* GeO$_{8}$Zr$_{3}$ (space group #121): r²SCAN+rVV10 volume 11 Å³/atom; vs measured: volume = 10.91 Å³/atom (diffraction)
* Nb$_{8}$S$_{3}$Te (space group #107): r²SCAN+D3(BJ) volume 19 Å³/atom
* In$_{2}$OSc$_{6}$ (space group #225): rSCAN volume 20 Å³/atom
* CdO (space group Fm-3m): rev-vdW-DF2 volume 13 Å³/atom; vs measured: volume = 12.94 Å³/atom (diffraction)
* α-trigermanium tetranitride: LDA volume 12 Å³/atom
* HgS$_{2}$Se$_{2}$Zn$_{3}$ (space group #38): PBEsol volume 22 Å³/atom
* LiAgSe (space group Cmme): PBEsol volume 21 Å³/atom
* Rb$_{2}$SnTe$_{4}$Zn$_{2}$ (space group #12): LDA volume 31 Å³/atom
* BaC$_{2}$MgO$_{6}$ (space group #148): HSE06 volume 12 Å³/atom; vs measured: BaC2MgO6 (R32): volume = 12.21 Å³/atom (diffraction)
* AgTi$_{2}$ (space group #139), +2% axial strain in the [100] direction: HSE06 volume 17 Å³/atom
* AlN$_{4}$Sc$_{3}$ (space group #166): PET-OMat-S (machine-learned potential) volume 11 Å³/atom
* CHf$_{4}$N$_{3}$ (space group #221): PBEsol volume 12 Å³/atom
* Ge$_{2}$Si$_{3}$Sn (space group #119), -1.2% axial strain in the [001] direction: PET-OMat-S (machine-learned potential) volume 24 Å³/atom
* Na3AuSe2 (space group R-3c): PBEsol volume 26 Å³/atom
* AgPdY$_{2}$ (space group #123), (110)-plane biaxial strain: +1%: PBEsol volume 22 Å³/atom
* AlBaMgSn$_{2}$ (space group #119): PBEsol volume 28 Å³/atom
* Al$_{3}$As$_{2}$Ga$_{2}$InP$_{4}$ (space group #5): PET-OMAD-S (machine-learned potential) volume 22 Å³/atom
* Al$_{2}$GaIn$_{2}$N$_{5}$ (space group #160), +1% axial strain in the [1$\bar{1}$00] direction: r2SCAN volume 13 Å³/atom
* Sr2PtP (space group Amm2): PBEsol volume 26 Å³/atom
* Al$_{3}$GaN$_{6}$Sc$_{2}$ (space group #156): N12 volume 9 Å³/atom
* sodium yttrium oxide (space group #141): r2SCAN volume 13 Å³/atom; vs measured: NaYO2 (C2/c): volume = 13.62 Å³/atom (diffraction)
* Hf$_{4}$Pd (space group #139): PBEsol volume 20 Å³/atom
* WC-type niobium(III) nitride: HSE06 volume 11 Å³/atom; vs measured: volume = 10.44 Å³/atom (diffraction)
* silicon(IV) oxide (space group #1): HISS volume 17 Å³/atom; vs measured: volume = 14.74 Å³/atom (diffraction)
* trinickel carbide (space group #167), (10$\bar{1}$0)-plane biaxial strain: +1%: PBEsol volume 10 Å³/atom
* gallium monosulfide (space group #166): LDA volume 21 Å³/atom; vs measured: GaS (P63/mmc): volume = 21.57 Å³/atom (diffraction)
* Hf2CN (space group P4/nmm): GAM volume 12 Å³/atom
* Al$_{3}$AsP$_{2}$ (space group #44), (001)-plane biaxial strain: -1.6%: PET-OMAD-S (machine-learned potential) volume 21 Å³/atom
* AsNY$_{2}$ (space group #123), under 2.5 GPa: vdW-DF3-opt2 volume 19 Å³/atom
* Co$_{2}$HfSi$_{2}$ (space group #139): optB88-vdW volume 13 Å³/atom
* Al$_{6}$Sc$_{2}$Zr (space group #191): MS0 volume 18 Å³/atom
* As$_{2}$PtSr (space group #10): PET-OMAD-S (machine-learned potential) volume 23 Å³/atom